r2SCAN + SOC gives electrons in WBa2S5 (I4mm) (remark: The undoped crystal's own electrons and holes change the coefficient by 10 μV/K or more up to 10¹⁸ per cm³ at 600 K and up to 10¹⁹ at 900 K, and the second set's often at heavier doping and lower temperature too. Those values hang on the gap, and on giving electrons and holes the same relaxation time. r2SCAN usually makes a gap too narrow. HSE06 gives these bands a gap of 1.20 eV) a Seebeck coefficient (1e+18 cm⁻³ doping, 300 K) of -499 μV K⁻¹, a Seebeck coefficient (1e+19 cm⁻³ doping, 300 K) of -303 μV K⁻¹, a Seebeck coefficient (1e+20 cm⁻³ doping, 300 K) of -128 μV K⁻¹ and a Seebeck coefficient (1e+21 cm⁻³ doping, 300 K) of -37 μV K⁻¹.

r²SCAN gives monoclinic ferroelectric Sn2P2S6 a constant-volume temperature coefficient of the bandgap at 300 K of -0.88 meV/K, a fixed-lattice el-ph contribution to ΔE_g(ZPR) of -165 meV and an explicit electron-phonon contribution to the E_g shift at 300 K (zero-point plus thermal) of -363 meV.

r2SCAN+rVV10 predicts that ZnAg2SiTe4 (I-42m) (at 300 K) has an a-axis lattice thermal conductivity of a single 100 nm grain of 1.1 W m⁻¹ K⁻¹, a b-axis lattice thermal conductivity of a single 100 nm grain of 1.1 W m⁻¹ K⁻¹ and an intragranular κ_lat along the c axis (grain size 100 nm) of 0.61 W m⁻¹ K⁻¹.

r²SCAN predicts that TiBi3SbO9 (P2_1) has a low-frequency dielectric constant of 50.6.

r²SCAN predicts that rhombohedral LaOF (R-3m) (at 300 K) has a force from third-order IFCs as % of that from second-order IFCs at classical thermal displacements of 15, a four-phonon scattering as a percentage of all scattering of heat-carrying phonons of 4 and a percent of lattice heat conduction due to interband phonon tunneling of 3.

r²SCAN predicts that eulytite (Bi4Si3O12) has a powder SHG coefficient of 1.10 pm/V, a d_max for E(2ω) ∥ E(ω) of 1.51 pm/V, an index of refraction of 1.985 and a Miller coefficient of 0.044 pm/V. When Bi4Si3O12 (I-43d) is measured, the refractive index is 2.05 (at 589 nm).

r2SCAN+rVV10 gives InYSe3 (R3m) (at 300 K) a lattice thermal conductivity κ_L in the a direction of 8.6 W m⁻¹ K⁻¹, a lattice thermal conductivity along [010] of 8.6 W m⁻¹ K⁻¹ and a phonon thermal conductivity parallel to c of 1.7 W m⁻¹ K⁻¹.

r²SCAN gives AuCuY2O4 (P-6m2) (at 300 K) a phonon frequency below which 50% of the heat is carried of 47 1/cm and a phonon frequency below which 90% of the heat is carried of 182 1/cm.

r2SCAN + SOC predicts that electrons in InAlSb2 (R3m) (remark: The undoped crystal's own electrons and holes change the coefficient by 10 μV/K or more up to 10¹⁸ per cm³ at 900 K, and the second set's often at heavier doping and lower temperature too. Those values hang on the gap, and on giving electrons and holes the same relaxation time. r2SCAN usually makes a gap too narrow. HSE06 gives these bands a gap of 0.91 eV) has a maximum PF/τ at 300 K of 9.8 ×10¹⁰ W/(m K² s), a maximum PF/τ at 600 K of 40 ×10¹⁰ W/(m K² s) and a maximum PF/τ at 900 K of 89 ×10¹⁰ W/(m K² s).

r²SCAN predicts that La2MgZrO6 (P21/c) has an average frequency weighted by the La partial VDOS of 129 1/cm, an average frequency weighted by the Mg partial VDOS of 323 1/cm, an average frequency weighted by the Zr partial VDOS of 238 1/cm and an average frequency weighted by the O partial VDOS of 383 1/cm.

r²SCAN gives ThFeAsN (P4/nmm) (at 300 K) a phonon frequency below which 50% of the heat is carried of 63 1/cm and a phonon frequency below which 90% of the heat is carried of 386 1/cm.

r²SCAN gives rhombohedral Ni3Se2 a ΔH_f of -0.29 eV atom⁻¹. When it is measured, the formation enthalpy is -179.5 kJ/mol (298.15 K, direct reaction calorimetry).